Computed values

AlWO4 (Cmmm, no. 65), (001) in-plane biaxial strain of +1.5% / r2SCAN / V/N 10.1 A^3/atom; vs experimental value: unstrained AlWO4 (C2/m): volume 9.78 Å³/atom (diffraction)
cubic HfO2 / HSEsol / V/N 10.6 A^3/atom; vs experimental value: volume 11.15 Å³/atom (diffraction)
Sc2O3 (Pbca, no. 61), (100) in-plane biaxial strain of +2.4% / PET-OMAD-S (machine-learned potential) / V/N 11.6 A^3/atom; vs experimental value: unstrained Sc2O3 (Ia-3): volume 11.96 Å³/atom (diffraction)
AlBaBr6 (Fm-3m, no. 225), 3 GPa / PBEsol / V/N 39.5 A^3/atom
Cu3Co2W3 (P-62m, no. 189) / PBEsol / V/N 13.1 A^3/atom
Cu3AsS3Se (Cm, no. 8), (010) in-plane biaxial strain of -0.75% / MACE-MPA-0 (machine-learned potential) / V/N 19.3 A^3/atom
LaBr3 (Cmcm, no. 63) / rev-vdW-DF2 / V/N 30.6 A^3/atom; vs experimental value: LaBr3 (P63/m): volume 30.98 Å³/atom (diffraction)
TiHfSr2Se6 (P4mm, no. 99) / SevenNet-0 (machine-learned potential) / V/N 27.9 A^3/atom
CuFe5Se8 (F-43m) / PET-OMat-S (machine-learned potential) / V/N 18.1 A^3/atom
SnTl2SeTe (P21/m, no. 11) / r2SCAN / V/N 34.7 A^3/atom
Pd2AuCuSn4 (P-3m1) / HSE06 / V/N 20.3 A^3/atom
Al3PdRh2Hf3 (P-62m, no. 189), (0001) in-plane biaxial strain of -2% / r2SCAN / V/N 16.7 A^3/atom
AuC6F5 (Cmcm, no. 63) / HSE06+D3 / V/N 13.5 A^3/atom
La3TiO (Pm-3m) / SevenNet-0 (machine-learned potential) / V/N 27.1 A^3/atom
Cr2Se3 (P-31c, no. 163), (0001) in-plane biaxial strain of +1% / PET-OMat-S (machine-learned potential) / V/N 20.8 A^3/atom; vs experimental value: unstrained Cr2Se3 (R-3): volume 19.49 Å³/atom (diffraction)
CdCu2SiSSe3 (Cm, no. 8) / PET-OMat-S (machine-learned potential) / V/N 22.1 A^3/atom
Pb2Cu2Ce (I4/mmm, no. 139) / PET-OMat-S (machine-learned potential) / V/N 23.9 A^3/atom
GaPt6Nb (P4/mmm, no. 123) / PET-OMat-S (machine-learned potential) / V/N 15.7 A^3/atom
orthorhombic benzene (C6H6), (010) in-plane biaxial strain of +2.25% / rVV10 / V/N 9.5 A^3/atom; vs experimental value: unstrained C6H6 (Pbca): volume 10.30 Å³/atom (150 K, diffraction)
Os2Y2CGe2 (C2/m, no. 12) / MACE-MPA-0 (machine-learned potential) / V/N 17.7 A^3/atom
Mg4CdHgSe6 (P1) / B3LYP / V/N 28.2 A^3/atom
Ta2SnSi3C6 (P1) / r2SCAN / V/N 12.8 A^3/atom
CaScIrPt (Amm2) / TM / V/N 19.0 A^3/atom
PdIrLa (Imma, no. 74), (001) in-plane biaxial strain of +3% / r2SCAN / V/N 19.7 A^3/atom